Calculated properties

crystal; symmetry; case; functional; mean atomic volume [Å^3/atom]; experiment
Mg2Cd2SeTe3; Cm, monoclinic; ε_[001] = -1.6%, uniaxial; DFT (PBEsol); 32; -
AlZrTaC3; C2, monoclinic; -; DFT (PBE); 11; -
dimagnesium plumbide (Mg2Pb); Fm-3m, cubic; pressure: 8 GPa; SevenNet-0 (machine-learned potential); 23; Mg2Pb (Fm-3m) at ambient pressure: volume = 26.38 Å³/atom (293 K, diffraction)
InGa2AlO6; R3; -4.5% uniaxial strain along [1-100]; MACE-MPA-0 (machine-learned potential); 10; -
PtCu5; C2/m; -0.5% uniaxial strain along [001]; MEAM (force field); 12; -
BaBi2HfO6; R32, rhombohedral; -; DFT (PBE); 18; -
Ba3V2O5F2; I4/mmm, tetragonal; -; PBE+U; 15; -
ZrTiO4; I-4m2; -; DFT (PBEsol); 13; -